Calculated properties

## Zn2Ga (I4/mmm)
r²SCAN results
a-axis length: 3.601 Å
c-axis lattice parameter: 7.392 Å

## PtCoO2 (R-3m, No. 166)
r²SCAN results
a-axis length: 2.822 Å
c-axis lattice parameter: 17.80 Å
measured: a = 2.82, c = 17.8 Å (delafossite)

## Sc3Te4 (Pbam), Br substituting for Te (4-fold site), 1 in 16
r²SCAN results
a-axis length: 6.786 Å
b-axis length: 14.32 Å
c-axis lattice parameter: 4.146 Å
mean dopant-site bond length (CN = 4): 2.910 Å
volume change per atom: -0.894 %

## NiCo2O4 (nickel cobaltite) (I41/amd, No. 141)
GGA-PBEsol results
a-axis length: 5.635 Å
c-axis lattice parameter: 7.971 Å

## ZrCuIn (F-43m, No. 216)
r²SCAN results
a-axis length: 6.204 Å
ρ: 7.498 g/cm^3
mean NN distance: 2.687 Å
average bond length from Cu to its 8 closest atoms: 2.687 Å

## SrCu2O3 (Cmmm, No. 65), indium dopant on a strontium site (InSr), 1 in 6
r²SCAN results
a-axis length: 3.938 Å
b-axis length: 11.43 Å
c-axis lattice parameter: 3.423 Å
mean dopant-site bond length (CN = 8): 2.397 Å
volume change per atom: -2.695 %

## Sr2Ca2Au (C2/m, No. 12), yttrium dopant on a strontium site (YSr), 1 in 12
r²SCAN results
remark: doubtful: the cells may differ in a second way, such as a distortion that only some of them made, so their differences needn't come from the stated change
a-axis length: 8.398 Å
b-axis length: 13.73 Å
c-axis lattice parameter: 8.011 Å
mean shortest interatomic distance from the doping site: 2.885 Å
volume change per atom: -1.263 %

## Ca2NiWO6 (P21/c, No. 14), sulfur dopant on an oxygen site (SO) (site 3 of 3), 1 in 24
HSE results
a-axis length: 5.430 Å
b-axis length: 5.522 Å
c-axis lattice parameter: 9.597 Å
mean dopant-site bond length (CN = 2): 2.297 Å
volume change per atom: 3.436 %